We ran PBE+D3(BJ) on cubic Rb2Se (+1.6% biaxial strain in the (110) plane) and found that its E(ε) − E(0) is 1.668 meV atom⁻¹ and its mean in-plane stress (negative in compression) is 0.383 GPa.

We ran GGA-PBE on YTiSO6 (P312, No. 149) (on the lattice of LaTiSO6) and found that its calculated band gap E_g is 0.00 eV.

We ran GGA-PBEsol on ordered Si0.5Ge2.5Sb4 (Pm, No. 6) and found that its avg. NN distance at the Sb site (3 neighbors) is 2.709 Å.

We ran GGA-PBE on a sheet of W3S5Se (+1.5% uniaxial strain along a shortest lattice vector) (remark: doubtful) and found that its electron affinity χ is 3.81 eV.

We ran GGA-PBEsol on TaSi2C3 (P3m1, No. 156) and found that its volume per atom is 11.6 Å³ per atom.

As measured, unstrained Sb (R-3m) has a volume of 30.20 Å³/atom (diffraction). When A7 Sb (+1.5% uniaxial strain along [11-20]) is calculated with PET-MAD-S 1.6 (machine-learned potential), the volume per atom is 31.8 Å³ per atom.

When CoNiIn2 (P4/mmm, No. 123) (+1% biaxial strain in the (100) plane) is calculated with LDA, the net spin moment is 0.09 μ_B/atom.

When Co3Au2Ag3Sn4 (P2/m, No. 10) is calculated with r2SCAN+rVV10, the net spin moment is 0.34 μ_B/atom.

When Zr2TaNbN4 (P-6m2, No. 187) is calculated with LDA+SOC, the average DOS within approximately ±0.2 eV of the Fermi level is 0.390 states/eV per atom.

When CoNi3Si8 (Pm-3m) (-0.5% biaxial strain in the (001) plane) is calculated with r²SCAN, the volume per atom is 12.7 Å³ per atom.

In the lab, Ni0.75Au0.25 (alloy, Fm-3m) shows a saturation moment per atom of 0.32 μB (quenched solid solution, from saturation magnetisation extrapolated to 0 K). We ran GGA-PBEsol on AuNi3 (Pmmm) and found that its net spin moment is 0.44 μ_B/atom.

We ran r²SCAN on ScTaO4 (Cmmm, No. 65) (on the lattice of AlTaO4) and found that its calculated smallest valence-to-conduction band gap at the same k-point is 3.287 eV.